[r²SCAN] VCa3N3 (#63): volume = 15.8 Å³ per atom [measured: volume 16.02 Å³/atom (diffraction)]
[MS-B86bl] Pt2Zr3 (#164): volume = 21.3 Å³ per atom
[SevenNet-l3i5 (machine-learned potential)] CuZnP2O7 (#1): volume = 11.6 Å³ per atom
[r2SCAN+rVV10] Al3InP3Sb (#25), +1.5% biaxial strain in the (001) plane: volume = 23.9 Å³ per atom
[GGA-PBEsol] Zn2Cd2S3Te (#160), -1% biaxial strain in the (0001) plane: volume = 23.6 Å³ per atom
[rMS-RPBEl] Al3Cu2La (#191): volume = 17.8 Å³ per atom
[GGA-PBEsol] InB3P2Sb2 (#5): volume = 17.4 Å³ per atom
[PET-OMat-S (machine-learned potential)] Zn6ZrMg (#123): volume = 16.7 Å³ per atom
[PET-OMat-S (machine-learned potential)] L12 TiNi3 (Pm-3m): volume = 11.7 Å³ per atom [measured: TiNi3 (P63/mmc): volume 11.67 Å³/atom (diffraction)]
[PET-OMat-S (machine-learned potential)] Ga2InN2As (#156), at 15 GPa: volume = 14.9 Å³ per atom
[r²SCAN] Cu4PdTa (#216): volume = 12.8 Å³ per atom
[r²SCAN] Al2IrNb (#123): volume = 15.0 Å³ per atom